{"formula": "ordered Ge0.25Si0.75", "sg": "P2/m", "case": "under biaxial strain of -1% in the (010) plane", "xc": "optB88-vdW", "remark": "without LO-TO splitting", "top zone-centre optical mode [1/cm]": 498, "experiment": "Ge0.25Si0.75 (diamond-type random alloy, Fd-3m): highest zone-centre phonon 502 cm⁻¹ (film, 300 K, Raman scattering)"}
{"formula": "NiAs-type aluminum monophosphide", "case": "at 8 GPa", "xc": "GFN1-xTB (tight binding)", "remark": "without LO-TO splitting", "top zone-centre optical mode [1/cm]": 306}
{"formula": "intermetallic CuNiSn4", "sg": "R-3m", "xc": "r2SCAN meta-GGA", "remark": "without LO-TO splitting", "top zone-centre optical mode [1/cm]": 159}
{"formula": "Zn3Al5", "sg": "R-3m", "xc": "DFT (PBEsol)", "remark": "without LO-TO splitting", "top zone-centre optical mode [1/cm]": 362}
{"formula": "niobium germanium carbide MAX phase", "sg": "P6_3/mmc", "xc": "HSE03", "remark": "without LO-TO splitting", "top zone-centre optical mode [1/cm]": 633}
{"formula": "ZrGaCN", "sg": "R3m", "xc": "MACE-MPA-0 (machine-learned potential)", "remark": "without LO-TO splitting", "top zone-centre optical mode [1/cm]": 465}
{"formula": "cesium potassium rubidium telluride (Cs2KRbTe2)", "sg": "P-4m2", "xc": "HSE03+SOC", "remark": "without LO-TO splitting", "top zone-centre optical mode [1/cm]": 91}
{"formula": "magnesium orthogermanate", "sg": "I-42m", "xc": "r2SCAN meta-GGA", "remark": "without LO-TO splitting", "top zone-centre optical mode [1/cm]": 762, "experiment": "Mg2GeO4 (Fd-3m): highest zone-centre phonon 777 cm⁻¹ (powder, Raman)"}
{"formula": "intermetallic MgPb5", "sg": "P-62m", "xc": "DFT (PBEsol)", "remark": "without LO-TO splitting", "top zone-centre optical mode [1/cm]": 123}
{"formula": "Hf2CSn MAX phase", "case": "+2.25% shear, axes [1-100] and [0001]", "xc": "r2SCAN meta-GGA", "remark": "without LO-TO splitting", "top zone-centre optical mode [1/cm]": 588}
{"formula": "indium aluminum gallium selenide (In2AlGaSe4)", "sg": "C2", "xc": "DFT (PBEsol)", "remark": "without LO-TO splitting", "top zone-centre optical mode [1/cm]": 365}
{"formula": "CoPdAg2In", "sg": "P3m1", "xc": "r2SCAN meta-GGA", "remark": "without LO-TO splitting", "top zone-centre optical mode [1/cm]": 214}
{"formula": "Ag2CuPS4", "sg": "I-4", "xc": "PET-OMAD-S (machine-learned potential)", "remark": "without LO-TO splitting", "top zone-centre optical mode [1/cm]": 468}
{"formula": "Zn5Hg3S5Se3", "sg": "P3m1", "case": "under biaxial strain of -2.4% in the (0001) plane", "xc": "DFT (PBEsol)", "remark": "without LO-TO splitting", "top zone-centre optical mode [1/cm]": 332}
{"formula": "KHBr2", "sg": "C2/c", "case": "on the lattice of KHI2", "xc": "r2SCAN+D3(BJ)-ATM", "remark": "without LO-TO splitting", "top zone-centre optical mode [1/cm]": 971}
{"formula": "intermetallic HfScZn2", "sg": "Fm-3m", "xc": "vdW-DF3-opt1", "remark": "without LO-TO splitting", "top zone-centre optical mode [1/cm]": 228}
{"formula": "In5Al2As5Bi2", "sg": "R3m", "xc": "PET-MAD-S 1.6 (machine-learned potential)", "remark": "without LO-TO splitting", "top zone-centre optical mode [1/cm]": 363}
{"formula": "W3SSe5", "sg": "P3m1", "xc": "r2SCAN+rVV10", "remark": "without LO-TO splitting", "top zone-centre optical mode [1/cm]": 364}
{"formula": "intermetallic AuInSn", "sg": "P6_3mc", "xc": "PET-OMAD-S (machine-learned potential)", "remark": "without LO-TO splitting", "top zone-centre optical mode [1/cm]": 130}
{"formula": "Cd2Hg3STe4", "sg": "Cm", "xc": "N12", "remark": "without LO-TO splitting", "top zone-centre optical mode [1/cm]": 249}
{"formula": "zirconium(III) nitride", "sg": "P-62m", "xc": "HSE06 hybrid DFT", "remark": "without LO-TO splitting", "top zone-centre optical mode [1/cm]": 710}
{"formula": "Zn2Pb3SeTe4", "sg": "R3m", "xc": "PET-OMAD-S (machine-learned potential)", "remark": "without LO-TO splitting", "top zone-centre optical mode [1/cm]": 195}
{"formula": "AgZn2InO4", "sg": "I-42m", "case": "-2% uniaxial strain along [110]", "xc": "DFT (PBEsol)", "remark": "without LO-TO splitting", "top zone-centre optical mode [1/cm]": 556}
{"formula": "intermetallic TiNb2Mo3", "sg": "Cmmm", "xc": "MACE-MPA-0 (machine-learned potential)", "remark": "without LO-TO splitting", "top zone-centre optical mode [1/cm]": 240}